Calculated properties

With LDA, we obtain for BaSiSe3 [#12] a V/N of 26.7 Å³/atom.
With r²SCAN, we obtain for YZnGa [P63mc] a V/N of 20.0 Å³/atom.
As measured, Zr (P63/mmc) has a volume of 23.28 Å³/atom (diffraction). Calculations on α-Zr [P63/mmc] with TM yield a V/N of 23.1 Å³/atom.
Calculations on SnSi4 [C2/m] with r²SCAN yield a V/N of 22.7 Å³/atom.
Calculations on Sc2Y [I4/mmm] with revTPSS yield a V/N of 26.5 Å³/atom.
With PBEsol, we obtain for Rh3Ga [#69] a V/N of 13.6 Å³/atom.
With PBEsol, we obtain for In4BiSb2Se [#121] (+1% equibiaxial strain in (100)) a V/N of 35.4 Å³/atom.
Calculations on MgCaO2 [#166] (-0.8% equibiaxial strain in (0001)) with rigid-ion Morse (force field) yield a V/N of 11.4 Å³/atom.
With PBEsol, we obtain for SiWO5 [#38] a V/N of 11.4 Å³/atom.
Calculations on PdV [#221] with HSE06 yield a V/N of 15.4 Å³/atom.
Calculations on ordered CsK0.5Rb0.5Se0.25S0.75 [#42] with HISS yield a V/N of 42.0 Å³/atom.
Calculations on CuSnBi [#216] with LDA yield a V/N of 23.2 Å³/atom.
With vdW-DF-C09, we obtain for CaLaPtCu [#156] a V/N of 24.2 Å³/atom.
Calculations on AgCu5 [#155] with PBEsol yield a V/N of 12.3 Å³/atom.
Calculations on VMo2CrO6 [#146] (P = 8 GPa) with PBEsol yield a V/N of 9.4 Å³/atom.
With r²SCAN, we obtain for CoNi2 [#69] a V/N of 10.6 Å³/atom.
With r²SCAN, we obtain for LaLuY2O6 [#6] (-0.5% [100] uniaxial strain) a V/N of 14.0 Å³/atom.
With PBEsol, we obtain for Ag3PdNi [P2/m] (at 4 GPa) a V/N of 14.6 Å³/atom.
Calculations on Mg2CdSc6In3 [C2/m] with r²SCAN yield a V/N of 22.3 Å³/atom.
Calculations on ordered Al0.5Ga0.5Se0.5S0.5 [#6] with BLYP+D3(BJ) yield a V/N of 22.8 Å³/atom.
Calculations on NaCd2AlSe3S [#8] with MACE-MPA-0+D3(BJ) (machine-learned potential) yield a V/N of 26.2 Å³/atom.
Calculations on TiCoNiAl3 [I4/mmm] with MACE-MPA-0 (machine-learned potential) yield a V/N of 13.2 Å³/atom.
When unstrained V2O3 (R-3c) is measured, the volume is 9.88 Å³/atom (diffraction). Calculations on corundum V2O3 [R-3c] (-2% biaxial strain in the (11-20) plane) with r²SCAN (remark: doubtful) yield a V/N of 9.9 Å³/atom.
With PET-MAD-S 1.6 (machine-learned potential), we obtain for NbRuCu2 [#123] a V/N of 13.6 Å³/atom.
With rev-vdW-DF2, we obtain for Cs2PtCl2Br2 [#25] a V/N of 39.0 Å³/atom.
With PBEsol, we obtain for Si3Sb4 [#227] a V/N of 25.6 Å³/atom.
With PET-MAD-S 1.6 (machine-learned potential), we obtain for LiAlS2 [#166] a V/N of 16.0 Å³/atom.
With HSE06, we obtain for AuLiCuPSe4 [#82] (+1% [001] uniaxial strain) a V/N of 22.5 Å³/atom.
With PBEsol, we obtain for CsClF6 [#166] (remark: doubtful: two programs disagree under PBEsol) a V/N of 18.3 Å³/atom.
Measurements on Sr3SiO (Pnma) find a volume of 25.54 Å³/atom (diffraction). With LDA, we obtain for cubic antiperovskite Sr3SiO [#221] a V/N of 24.1 Å³/atom.
With r2SCAN+SOC, we obtain for SrMo2Si2C [P4/mmm] a V/N of 16.5 Å³/atom.
Calculations on SnSi5 [#156] (-1.5% equibiaxial strain in (0001)) with GFN1-xTB (tight binding) yield a V/N of 22.9 Å³/atom.